1. Mg4Ag3Tl (P4/mmm): r²SCAN cell volume per atom 20 Å³ per atom
2. CuCd2(PO4)2 (P-1): r²SCAN+U cell volume per atom 13 Å³ per atom [expt.: volume = 12.51 Å³/atom (295 K, diffraction)]
3. Cs2PdI6 (I4/mmm): HSEsol cell volume per atom 40 Å³ per atom
4. CuMg2IrO6 (P21/c): r²SCAN cell volume per atom 10 Å³ per atom